DFT results

[PBE] tetragonal hafnium silicate (I4₁/amd), Nb incorporated on the Hf sublattice, with 25% niobium (remark: doubtful): largest spin moment on one atom = 0.775 μB
[PBE] (100)-oriented tetragonal CuBiOTe surface (P4/nmm), 8.1 Å thick: theoretical smallest direct gap = 0.279 eV
[r2SCAN] rhombohedral Ga₂AlInO₆ (R3): volume = 10.1 Å³/atom
[PBE] NaLaNi2O4 (Amm2): net magnetic moment = 0.11 μB/atom
[PBEsol] (111)-oriented diamond cubic silicon surface, 15.7 Å layer with hydrogen surface passivation: surface energy relative to the bulk and H2 molecules = 0.152 J/m²
[PBEsol] (110)-oriented zinc blende copper(I) chloride surface (F-43m), 11.2 Å thick: mean distance to the nearest neighbour = 2.237 Å, distance between the film's outermost nuclei = 9.910 Å, shortest distance between two atoms = 2.211 Å
[PBEsol] (001)-oriented monoclinic Rh₂Al₉ surface (P2₁/c), 13.0 Å thick: mean distance to the nearest neighbour = 2.490 Å, distance between the film's outermost nuclei = 12.49 Å, shortest distance between two atoms = 2.410 Å
[HSE06@PBE] In2GaAl2P5 (Cm), (010) surface, 7.9 Å film: theoretical band gap = 2.11 eV
[PBEsol] orthorhombic MnZnF₂Cl₂ (Cmmm) (remark: without LO-TO splitting): highest zone-center phonon frequency = 395 cm-1
[AM05] (10-10)-oriented wurtzite boron phosphide surface (P6₃mc), 8.3 Å thick: ionization energy = 4.94 eV
[PET-MAD-S 1.6 (machine-learned potential)] orthorhombic Ta₂W₂C₃N (Fmm2): bulk modulus = 281 GPa
[PBEsol] hexagonal CaCuP (P6₃/mmc), Hg incorporated on the Cu sublattice, 1 out of 8: substitution energy = 1.33 eV
[PBEsol] cobalt aluminide, slab model of the (110) surface, approximately 8 Å thick: theoretical band gap = 0.00 eV
[PBE] (110)-oriented cubic strontium fluoride surface, 10.4 Å thick: electron affinity = 1.00 eV
[PW91] (10-10)-oriented wurtzite zinc oxide surface (P6₃mc), 5.6 Å thick: ionization energy = 6.07 eV; vs lab value: ionisation energy = 7.82 eV ((10-10) face)
[r²SCAN+D3(BJ)] monoclinic Hf₂S₂SeTe (Pm): volume = 25.2 Å³/atom